Simulation summary

With PET-MAD-S 1.6 (machine-learned potential), we obtain for Ga3Sc2Sb5 in No. 44 a lowest q = 0 optical phonon frequency ν_opt (minus sign if imaginary) of 17.28 cm^-1. Calculations on Ag in Fm-3m with PET-MAD-S 1.6 (machine-learned potential) yield a volume per atom of 17.5 Å³ per atom. In the lab, Ag (Fm-3m) shows a volume of 17.05 Å³/atom (293 K, diffraction). With PBE, we obtain for Ru2Ni2Cu3Al7 in No. 99 a ΔEf of -0.49 eV per atom. Calculations on Ti2ZnSn in No. 47 with PET-OMat-S (machine-learned potential) yield a bulk modulus B0 of 103 GPa. Calculations on GeSiO4 in Pmn21 with HSE06@PBE yield a theoretical minimum direct band gap of 4.853 eV. With PET-OMat-S (machine-learned potential), we obtain for NaRu3Si2 in No. 191 a modulus of rigidity (Hill average) of 54.32 GPa, a Hill Young's modulus EH of 145.3 GPa, a stiffness matrix element C11 of 178.1 GPa, a stiffness matrix element C12 of 115.3 GPa, a stiffness matrix element C13 of 130.0 GPa and a stiffness matrix element C33 of 269.1 GPa. Calculations on PtHgSb3 in I4mm with LDA yield a DOS near EF (about ±0.2 eV) of 0.540 states/eV per atom. Calculations on a 2D slab of ordered Sn0.5Ge0.5Se0.5Te0.5 (uniaxial strain εyy = -1.6%, y in-plane and ⊥ shortest lattice vector) with LDA (remark: doubtful) yield a CBM depth below vacuum of 3.49 eV. With PBEsol, we obtain for Hf3Ta3BC5 in No. 8 ((001) biaxial strain, ε = -1.6%) a longest center-to-vertex distance in the C coordination polyhedron of 2.302 Å and a strain perpendicular to the (001) plane of 0.949 %. Calculations on Cr2Te3 in No. 163 ((0001) biaxial strain, ε = +2%) with PBEsol yield a strain perpendicular to the (0001) plane of -1.840 %. Calculations on ordered Mg0.5Zn0.5In2O4 in No. 216 with PBE yield a volume per atom of 13.2 Å³ per atom. With rev-vdW-DF2, we obtain for ordered SnS0.75Se0.25 in No. 44 (with the lattice vectors of Pb4S3Se) a nearest-neighbor distance averaged over all atoms of 2.625 Å and a mean distance between the tin site and the 5 closest atoms of 2.938 Å. With PBE, we obtain for PbSi2Ge3 in No. 20 a ΔEf of 0.16 eV per atom. With HSE06, we obtain for SnO2 in No. 180 a theoretical E_gap of 3.72 eV. When SnO2 (phase not stated) is measured, the band gap is 3.6 eV (bulk, approximate). With GLLB-SC, we obtain for Sn3GeSi2N8 in Pm (-2.25% biaxial strain in the (001) plane) a theoretical E_gap of 2.36 eV. Calculations on Ta3Mo in No. 123 ((001) biaxial strain, ε = -1.5%) with PET-OMAD-S (machine-learned potential) (remark: without LO-TO splitting) yield a highest-frequency Γ mode without LO–TO splitting of 214 cm^-1. Calculations on Mn3NiZn4 in No. 65 with WC yield a net magnetic moment μ of 1.14 Bohr magnetons per atom. Calculations on Sr2Hf2SiCl5 in Immm (-0.5% biaxial strain in the (010) plane) with MACE-MPA-0 (machine-learned potential) yield a volume per atom of 24.3 Å³ per atom. Calculations on Ge3HfO8 in Immm with PBE yield a hole effective mass mh* harmonically averaged over directions of 1.631 m_e. Calculations on ordered Cd0.5Hg0.5S in No. 156 ((10-10) biaxial strain, ε = -3.6%) with PET-OMAD-S (machine-learned potential) yield a lowest q = 0 optical phonon frequency ν_opt (minus sign if imaginary) of 25.87 cm^-1. Calculations on tetrataenite (FeNi) ((001) biaxial strain, ε = -1%) with PET-OMat-S (machine-learned potential) yield a lowest q = 0 optical phonon frequency ν_opt (minus sign if imaginary) of 203.3 cm^-1. Calculations on a 2D slab of GeBiScTe4 with PBEsol (remark: doubtful) yield a CBM depth below vacuum of 4.79 eV. With LDA, we obtain for Ni5AuSn2 in Amm2 (at 5 GPa) a DOS near EF (about ±0.2 eV) of 0.563 states/eV per atom. With LDA, we obtain for HgTe in No. 225 (with the lattice vectors of SrTe) a DOS near EF (about ±0.2 eV) of 0.828 states/eV per atom, a ⟨vF⟩ of 5.980 10⁵ m/s, a stiffness matrix element C11 of 0.01 GPa, a stiffness matrix element C12 of 11.16 GPa and a stiffness matrix element C44 of 12.81 GPa. Calculations on MoReS3Te in No. 156 (0.5 GPa) with PBE+D3(BJ) yield a volume per atom of 18.8 Å³ per atom. Calculations on ordered Ge1.5Si1.5N4 in No. 146 ((0001) biaxial strain, ε = -4.5%) with PBEsol yield a strain energy of 71.97 meV atom⁻¹ and a mean in-plane stress σ∥ (positive = tensile) of -25.20 GPa. With PBEsol, we obtain for Li12Au4SO11 in No. 38 (under uniaxial strain of +1.5% in the [010] direction, other dimensions fixed) a theoretical minimum direct band gap of 1.605 eV. Calculations on In3Al3NSb5 in No. 156 with rev-vdW-DF2 yield a ΔEf of 0.07 eV per atom. Calculations on ScCu2GaO4 in No. 164 (6 GPa) with PBEsol yield a volume change of -3.768 %. With r2SCAN+D4, we obtain for Li3Au in Fm-3m (remark: doubtful; without LO-TO splitting) a highest-frequency Γ mode without LO–TO splitting of 469 cm^-1. Calculations on Mo3TaS6Se2 in P3m1 (-3% biaxial strain in the (0001) plane) with GFN1-xTB (tight binding) (remark: doubtful: it relaxed to a cell whose proportions differ from the given one's by over 8%) yield a volume per atom of 17.1 Å³ per atom. Calculations on Nb2WVO8 in Cmm2 with r2SCAN (remark: not the ground state) yield a volume per atom of 11.2 Å³ per atom.